- SnSi2Ge3 (Imm2), (001) plane strained biaxially by +1.2%: HSE06 calculated band gap 0.8 eV
- Pt2SnSe6, atomically thin sheet, with the lattice vectors of SnPt2S6: GGA-PBEsol electron affinity 4.5 eV
- HfSi3O8 (C2): GGA-PBE E_form -2.9 eV per atom
- BiBr (C2/m), with the lattice vectors of BiI: rev-vdW-DF2 me* 0.19 m₀
- Sn8Cu3Au5 (C2/m): r²SCAN volume per atom 21 Å3/atom
- Pb2Fe (Pnnm), with the lattice vectors of FeSb2: r²SCAN calculated band gap 0.0 eV
- NbSeTe, atomically thin sheet, both in-plane lattice constants changed by -1%: r²SCAN WF 5.3 eV
- V2O5 (Cmcm): PBE+D3(BJ) volume per atom 14 Å3/atom [measured: V2O5 (Pmmn): volume = 12.65 Å³/atom (diffraction)]
- RbCsClI (P4mm): optB88-vdW bulk elastic modulus 11 GPa
- beta-Ti: LDA volume per atom 16 Å3/atom [measured: volume = 17.68 Å³/atom (298 K, diffraction)]
- NbS2, atomically thin sheet, uniaxial strain εyy = -3%, y in-plane and ⊥ shortest lattice vector: LDA electronic density of states near the Fermi level (within about 0.2 eV) 0.831 states/eV per atom
- WTeO6 (R-3): GGA-PBEsol density 6.943 g/cm³, ⟨dNN⟩ 1.902 Å, unit-cell edge length a 5.074 Å, lattice parameter c 13.11 Å